Simulation summary

Calculations on rhombohedral CdSn₂As₂ [R-3m] with PET-MAD-S 1.6 (machine-learned potential) yield a VRH shear modulus G of 15.27 GPa, an isotropic Young's modulus in the Voigt–Reuss–Hill (VRH) scheme of 41.53 GPa, a C11 of 88.56 GPa, a C12 of 35.11 GPa, a C13 of 33.58 GPa and a C33 of 67.24 GPa. With EAM (force field), we obtain for tetragonal FeAg [P4/mmm] a VRH shear modulus G of 48.93 GPa, an isotropic Young's modulus in the Voigt–Reuss–Hill (VRH) scheme of 130.8 GPa, a C11 of 212.2 GPa, a C12 of 77.62 GPa, a C13 of 114.0 GPa and a C33 of 170.8 GPa. With PET-MAD-S 1.6 (machine-learned potential), we obtain for monoclinic Ge₅Si₉ [Cm] a VRH shear modulus G of 50.27 GPa, an isotropic Young's modulus in the Voigt–Reuss–Hill (VRH) scheme of 125.0 GPa, a Poisson's ratio νH in the Hill approximation of 0.244, a Vickers hardness HV from an empirical formula of 7.590 GPa, a longitudinal wave speed cL in a polycrystal of 6.532 km/s and a polycrystalline transverse sound velocity of 3.803 km/s. Calculations on trigonal GaAlP₂ [P3m1] with PET-MAD-S 1.6 (machine-learned potential) yield a VRH shear modulus G of 48.98 GPa, an isotropic Young's modulus in the Voigt–Reuss–Hill (VRH) scheme of 122.2 GPa, a C11 of 151.8 GPa, a C12 of 52.73 GPa, a C13 of 34.90 GPa and a C33 of 178.7 GPa. With MACE-MPA-0 (machine-learned potential), we obtain for fcc yttrium [Fm-3m] a VRH shear modulus G of 21.81 GPa, an isotropic Young's modulus in the Voigt–Reuss–Hill (VRH) scheme of 55.78 GPa, a C11 of 57.32 GPa, a C12 of 34.31 GPa and a C44 of 33.43 GPa. When Y (P63/mmc) is measured, the Young's modulus is 66.3 GPa (derived from other measured elastic data). When Y (hcp, P63/mmc) is measured, the shear modulus is 25.8 GPa. With MACE-MPA-0 (machine-learned potential), we obtain for orthorhombic HfSn₂GeO₈ [Pmmm] a VRH shear modulus G of 91.93 GPa, an isotropic Young's modulus in the Voigt–Reuss–Hill (VRH) scheme of 236.9 GPa, a Poisson's ratio νH in the Hill approximation of 0.288, a longitudinal wave speed cL in a polycrystal of 6.587 km/s, a polycrystalline transverse sound velocity of 3.592 km/s and a ΘD (elastic) of 521.4 K. Calculations on wurtzite cadmium(II) telluride [P6₃mc] with PET-MAD-S 1.6+D3(BJ) (machine-learned potential) yield a VRH shear modulus G of 12.85 GPa, an isotropic Young's modulus in the Voigt–Reuss–Hill (VRH) scheme of 34.81 GPa, a C11 of 58.42 GPa, a C12 of 32.96 GPa, a C13 of 27.53 GPa and a C33 of 67.17 GPa. In experiments on CdTe (F-43m), the shear modulus is 14.2 GPa and the Young's modulus is 38.4 GPa. With MACE-MPA-0 (machine-learned potential), we obtain for orthorhombic B₃P₂Sb [Imm2] a VRH shear modulus G of 62.65 GPa, an isotropic Young's modulus in the Voigt–Reuss–Hill (VRH) scheme of 163.5 GPa, a Poisson's ratio νH in the Hill approximation of 0.305, a Vickers hardness HV from an empirical formula of 9.460 GPa, a longitudinal wave speed cL in a polycrystal of 7.168 km/s and a polycrystalline transverse sound velocity of 3.798 km/s. With DFT-LDA, we obtain for trigonal TiMoS₃Se [P3m1] a VRH shear modulus G of 27.02 GPa, an isotropic Young's modulus in the Voigt–Reuss–Hill (VRH) scheme of 70.08 GPa, a C11 of 172.9 GPa, a C12 of 68.07 GPa, a C13 of 16.99 GPa and a C33 of 59.81 GPa. Calculations on rhombohedral HfSn₃Se₈ [R-3m] with MACE-MPA-0 (machine-learned potential) yield a VRH shear modulus G of 16.40 GPa, an isotropic Young's modulus in the Voigt–Reuss–Hill (VRH) scheme of 41.26 GPa, a C11 of 54.18 GPa, a C12 of 18.42 GPa, a C13 of 13.64 GPa and a C33 of 55.90 GPa. With PET-MAD-S 1.6 (machine-learned potential), we obtain for tetragonal tin monophosphide a VRH shear modulus G of 37.63 GPa, an isotropic Young's modulus in the Voigt–Reuss–Hill (VRH) scheme of 94.69 GPa, an energy relative to the P-3m1 phase of -10.82 meV atom⁻¹, a Poisson's ratio νH in the Hill approximation of 0.258, a longitudinal wave speed cL in a polycrystal of 4.558 km/s and a polycrystalline transverse sound velocity of 2.602 km/s. With PET-OMAD-S (machine-learned potential), we obtain for WC-type VN [P-6m2] a VRH shear modulus G of 257.5 GPa, an isotropic Young's modulus in the Voigt–Reuss–Hill (VRH) scheme of 605.1 GPa, a C11 of 618.0 GPa, a C12 of 123.4 GPa, a C13 of 128.4 GPa and a C33 of 818.2 GPa. In the lab, VN (NaCl type, Fm-3m) shows a shear modulus of 142 GPa. In the lab, VN (cubic, Fm-3m) shows a Young's modulus of 380 GPa (298 K). Calculations on trigonal WMoAl₁₀ [P312] with PET-OMat-S (machine-learned potential) yield a VRH shear modulus G of 100.8 GPa, an isotropic Young's modulus in the Voigt–Reuss–Hill (VRH) scheme of 244.7 GPa, a C11 of 258.4 GPa, a C12 of 73.92 GPa, a C13 of 81.63 GPa and a C33 of 296.5 GPa. Calculations on LiCu3In2 [P-6m2] with MACE-MPA-0 (machine-learned potential) yield a VRH shear modulus G of 8.11 GPa, an isotropic Young's modulus in the Voigt–Reuss–Hill (VRH) scheme of 23.16 GPa and an energy relative to the ordered P-3m1 structure of -7.119 meV atom⁻¹. Calculations on 2H-SiGe with optB88-vdW yield a VRH shear modulus G of 56.48 GPa, an isotropic Young's modulus in the Voigt–Reuss–Hill (VRH) scheme of 134.3 GPa, an energy relative to the P-6m2 phase of 15.00 meV atom⁻¹, a Poisson's ratio νH in the Hill approximation of 0.189 and a Vickers hardness HV from an empirical formula of 8.529 GPa. Calculations on rock-salt nickelous oxide with PBE+U (remark: not the ground state) yield a VRH shear modulus G of 97.81 GPa, an isotropic Young's modulus in the Voigt–Reuss–Hill (VRH) scheme of 248.9 GPa, a C11 of 323.9 GPa, a C12 of 111.1 GPa, a C44 of 92.50 GPa and a highest spin magnetic moment among all atomic sites of 1.815 μ_B. In the lab, it shows a shear modulus of 84 GPa (298 K, fully dense), a Young's modulus of 231.9 GPa (single crystal, 298 K), a C11 of 271 GPa (298 K, ultrasonic), a C12 of 125 GPa (298 K, ultrasonic), a C44 of 105 GPa and an ordered moment of 1.9 μB (for Ni). Calculations on orthorhombic W₂MoO₉ [Cmmm] with MACE-MPA-0 (machine-learned potential) yield a VRH shear modulus G of 94.67 GPa, an isotropic Young's modulus in the Voigt–Reuss–Hill (VRH) scheme of 236.9 GPa, a Poisson's ratio νH in the Hill approximation of 0.251, a longitudinal wave speed cL in a polycrystal of 7.281 km/s, a polycrystalline transverse sound velocity of 4.196 km/s and a ΘD (elastic) of 554.7 K. Calculations on monoclinic TaNbW₂ [C2/m] with PET-OMat-S (machine-learned potential) yield a VRH shear modulus G of 66.74 GPa, an isotropic Young's modulus in the Voigt–Reuss–Hill (VRH) scheme of 182.8 GPa, a Poisson's ratio νH in the Hill approximation of 0.370, a longitudinal wave speed cL in a polycrystal of 4.550 km/s, a polycrystalline transverse sound velocity of 2.069 km/s and a ΘD (elastic) of 269.6 K. Calculations on trigonal BAl₂N₃ [P3m1] with MACE-MPA-0 (machine-learned potential) yield a VRH shear modulus G of 95.60 GPa, an isotropic Young's modulus in the Voigt–Reuss–Hill (VRH) scheme of 250.2 GPa, a C11 of 338.2 GPa, a C12 of 199.2 GPa, a C13 of 89.98 GPa and a C33 of 529.2 GPa. Calculations on zinc-blende aluminium antimonide with PET-OMat-S (machine-learned potential) yield a VRH shear modulus G of 28.23 GPa, an isotropic Young's modulus in the Voigt–Reuss–Hill (VRH) scheme of 71.11 GPa, a C11 of 75.04 GPa, a C12 of 36.37 GPa and a C44 of 36.38 GPa. Experiment gives it a shear modulus of 33 GPa (polycrystal, 298 K), a Young's modulus of 83 GPa (polycrystal, 298 K), a C11 of 88.34 GPa (zinc blende, 296 K, ultrasound), a C12 of 44.27 GPa (single crystal, 300 K) and a C44 of 41.55 GPa (sphalerite, 300 K, ultrasonic wave propagation). With PBE+D3(BJ), we obtain for rhombohedral In₂TeSe [R3m] a VRH shear modulus G of 14.31 GPa, an isotropic Young's modulus in the Voigt–Reuss–Hill (VRH) scheme of 36.08 GPa, a C11 of 56.75 GPa, a C12 of 17.75 GPa, a C13 of 12.83 GPa and a C33 of 33.94 GPa. With MACE-MPA-0+D3(BJ) (machine-learned potential), we obtain for InGaAl2S6 [R3] a VRH shear modulus G of 34.15 GPa, an isotropic Young's modulus in the Voigt–Reuss–Hill (VRH) scheme of 91.61 GPa, a C11 of 154.0 GPa, a C12 of 81.66 GPa, a C13 of 60.15 GPa and a C33 of 155.2 GPa. Calculations on tetragonal K₂PtH₄ [I4/mmm] with MACE-MPA-0 (machine-learned potential) yield a VRH shear modulus G of 9.16 GPa, an isotropic Young's modulus in the Voigt–Reuss–Hill (VRH) scheme of 23.92 GPa, a C11 of 30.48 GPa, a C12 of 16.81 GPa, a C13 of 13.26 GPa and a C33 of 36.88 GPa. Calculations on NaLi2CuZrSe4 [P-42m] with PET-OMat-S (machine-learned potential) yield a VRH shear modulus G of 7.70 GPa, an isotropic Young's modulus in the Voigt–Reuss–Hill (VRH) scheme of 20.95 GPa, a C11 of 42.57 GPa, a C12 of 12.80 GPa, a C13 of 14.97 GPa and a C33 of 55.53 GPa.